First-principles data

Formula & Symmetry & System & Functional & Result & lab value \\
\hline
Ta3NiSi4 & Pm & - & DFT-r2SCAN & density of states within about 0.2 eV of the Fermi level 0.411 states/eV per atom & - \\
Pb5STe4 & No. 139 & at 2 GPa & GFN1-xTB (tight binding) & volume 28.1 Å³/atom & - \\
rock-salt ZnO & - & +2% uniaxial strain along [110] & DFT-r2SCAN & volume 9.8 Å³/atom & unstrained ZnO (P63mc): volume 11.90 Å³/atom (293 K, diffraction) \\
ZrSnO4 & No. 164 & +0.75% biaxial strain in the (0001) plane & PBE+D3(BJ) & calculated smallest direct gap 2.156 eV & - \\
normal spinel Mg2SnO4 & No. 227 & at 5 GPa & HSE03 & calculated smallest direct gap 3.597 eV & - \\
PdCo3Si4 & No. 6 & - & PET-OMat-S (machine-learned potential) & bulk modulus 175 GPa & - \\
CoNiTi2O6 & No. 146 & +1% uniaxial strain along [0001] & DFT-PBEsol & lattice constant a 4.997 Å; lattice constant c 13.78 Å; density 5.170 g/cm³; mean distance to the nearest neighbour 1.905 Å; shortest distance from Ti to its first shell of neighbours 1.874 Å; longest distance from Ti to its first shell of neighbours 2.098 Å & - \\
Hf2Ti2C3N & No. 166 & -1% biaxial strain in the (0001) plane & DFT-PBEsol & volume 10.7 Å³/atom & - \\